Calculated properties

At the hybrid DFT (HSE06) level, ZrSiO4 in I41/amd shows a volume of 11 Å³ per atom. In the lab, it shows a volume of 10.94 Å³/atom (diffraction).

At the r2SCAN+rVV10 level, rhombohedral Ti4BaSe8 in R-3m, no. 166 shows a volume of 27 Å³ per atom.